Calculated properties

## Ge7Si (P-4m2), -1.6% biaxial strain in the (001) plane
PBEsol results
volume: 22.1 Å³ per atom

## ZrHfBa2F12 (C222, #21), biaxially strained by +1.5% in the (100) plane
PBEsol results
volume: 15.0 Å³ per atom

## Bi4Au3La3 (I-43d, #220), pressure: 2 GPa
PET-OMat-S (machine-learned potential) results
volume: 27.6 Å³ per atom

## Nb3Al2 (P4/mbm), at 5 GPa
r2SCAN-L results
volume: 16.6 Å³ per atom

## Cr3C2 (Cmcm)
HISS results
volume: 8.4 Å³ per atom
expt.: Cr3C2 (Pnma): volume = 9.02 Å³/atom (diffraction)

## CaSc2Pt3 (P4/mmm), +1.5% uniaxial strain along [001]
PBEsol results
volume: 18.5 Å³ per atom

## A15 Nb3Si (Pm-3n), -2.25% biaxial strain in the (001) plane
r2SCAN+rVV10 results
volume: 16.1 Å³ per atom
expt.: unstrained Nb3Si (Pm-3m): volume = 18.79 Å³/atom (diffraction)

## LaBaS2F (P4/nmm, #129)
PET-MAD-S 1.6+D3(BJ) (machine-learned potential) results
volume: 25.6 Å³ per atom

## Mo9Nb2Ti (Immm, #71)
r²SCAN results
volume: 16.0 Å³ per atom

## W2Ge3 (C2/m, #12)
r²SCAN results
volume: 17.0 Å³ per atom

## YCu2Sn2 (P4/nmm), -2% biaxial strain in the (001) plane
MACE-MPA-0 (machine-learned potential) results
volume: 20.4 Å³ per atom

## body-centered cubic sulfur(VI) fluoride, pressure: 4 GPa
PET-OMAD-S+D3(BJ) (machine-learned potential) results
volume: 11.9 Å³ per atom
expt.: SF6 (C2/m) at ambient pressure: volume = 12.64 Å³/atom (diffraction)

## Pt3Ru (P4/nmm, #129), pressure: 5 GPa
PET-OMAD-S (machine-learned potential) results
volume: 14.3 Å³ per atom

## Pd3Au (Cmmm, #65)
r²SCAN results
volume: 15.6 Å³ per atom

## Al2Co5Ti3 (P4/mmm, #123)
PBEsol results
volume: 12.1 Å³ per atom

## ZnLiKS2 (I-4m2, #119)
SCAN+rVV10 results
volume: 19.9 Å³ per atom